Computed values

| compound | symmetry | system | method | lattice parameter a [Å] | cell parameter along the b axis [Å] | unit-cell edge length c [Å] | crystallographic density D_x [g/cc] | average distance from each atom to its closest neighbor [Å] | smallest first-neighbour distance of sulfur [Å] | measured |
|---|---|---|---|---|---|---|---|---|---|---|
| SnS | Pnma | +3% biaxial strain in the (100) plane | DFT-PBEsol | 10.89 | 4.106 | 4.354 | 5.143 | 2.633 | 2.633 | SnS (orthorhombic, Pnma): a = 4.329 Å (a, setting, XRD, on the paper's own axes); unstrained SnS (orthorhombic, Pnma): density 5.2 g/cm³ |